DFT-r2SCAN gives KNa₂AsO₄(100) surface in No. 121 (11.5 Å thick film) a calculated minimum vertical band gap of 3.963 eV.

When bulk RbH (Fm-3m) is measured, the band gap is 4.91 eV (powder, optical transmission). HSE06@PBE predicts that B1 rubidium hydride(110) surface (8.4 Å thick film) has a calculated minimum vertical band gap of 3.550 eV.